First-principles data

compound	space group	system	theory	remark	valence band maximum below the vacuum level [eV]	measured
TaVO₅	#11	(010)-oriented surface, 3.7 Å film	r2SCAN+rVV10	-	7.19	-
Sn₂PtS₃Se₃	#8	isolated sheet, 2 layers	DFT-r2SCAN	doubtful	6.06	-
sphalerite ZnTe	-	(110)-oriented surface, 8.7 Å film	PBE0@PBE	-	6.14	ionisation energy = 5.76 eV ((110) face)
BiSbSeSTe	-	isolated sheet	HSE06@PBE	-	6.02	-
rock-salt AgBr	Fm-3m	(001) surface, 5.8 Å film	PBE+D3(BJ)	-	5.68	AgBr (Fm-3m): ionisation energy = 6 eV (p-type)
Al2NP	R3m	(11-20) surface, 3.4 Å film	DFT-r2SCAN	-	6.14	-
Ga₂PAs	#156	(112̄0)-oriented surface, 3.9 Å film	HSE06@PBE	-	6.07	-
PbTiCl₆	#146	isolated sheet, 1 layer	HSE03	doubtful	8.19	-
3R-CuInO₂	-	(112̄0)-oriented surface, 6.7 Å film	HSE06+D3(BJ)	-	5.40	-
W₂MoS₅Se	-	neutral point defect Va_S (site 3 of 5) in a sheet, 27-atom cell	HSE06@PBE	doubtful	5.77	-
CuPt-ordered Ga₂AsSb	-	(112̄0)-oriented surface, 10.4 Å film	PBE+D3(BJ)	-	4.67	-
Sc₂TiSiO₇	#8	(010)-oriented surface, 12.9 Å film	DFT (LDA)	-	6.56	-
rock-salt LiCl	Fm-3m	(110) surface, 16.1 Å film	rSCAN	-	7.06	-
HfTiSe₄	#7	(010)-oriented surface, 6.5 Å film	WC	-	5.98	-
Hf₂TiS₆	#12	isolated sheet, 1 layer	DFT-HSE06	-	6.73	-
InAlPSb	P3m1	(11-20) surface, 8.5 Å film	PBE+D3	-	4.73	-
Ga₂Al₃P₅	#8	(010)-oriented surface, 5.8 Å film	DFT-r2SCAN	-	5.76	-
Bi₃SbS₃Te₃	-	neutral point defect Va_S (next to 4 Bi and 2 Sb) in a sheet, 20-atom cell	DFT-PBEsol	doubtful	5.04	-
ZnGeN2	R3m	(11-20) surface, 9.7 Å film	BLYP	-	5.07	-
LiAgTe	F-43m	(110) surface, 9.2 Å film	HSE06@PBE	-	4.84	-
BiSbS₃	#8	isolated sheet, 2 layers	r2SCAN+rVV10	doubtful	6.43	-
In₂PAs	#122	(110)-oriented surface, 4.3 Å film	DFT-PBE	-	5.25	-
wurtzite GaN	#186	(101̄0)-oriented surface, 8.4 Å film	HSE06@PBE	-	6.51	GaN (P63mc): ionisation energy = 7.5 eV (p-type; sum of electron affinity and band gap)
GaS	-	neutral S vacancy in a sheet, 36-atom cell	HSE06@PBE	doubtful	6.22	-
CaSeO₃	#62	(110)-oriented surface, 10.3 Å film	DFT-PBE	-	6.13	-
Sr₂TiSnO₆	#87	(100)-oriented surface, 11.3 Å film	DFT-PBEsol	-	5.98	-
ZrSe₃	#11	isolated sheet, 1 layer	PBE+D3(BJ)	-	5.20	-
PbSe	-	isolated sheet	DFT-PBE	-	4.48	-
CuCl	#138	isolated sheet, 1 layer	PBE+D3(BJ)	-	5.80	-
SnGeS₂	#8	(010)-oriented surface, 5.8 Å film	HSE06@PBE	-	4.30	-
CoIrCl₆	-	point defect In_Ir in a sheet, 1 in 4	DFT-PBE	-	6.39	-
InGa₂Se₃	#8	isolated sheet, 2 layers	r2SCAN+D3(BJ)	doubtful	5.63	-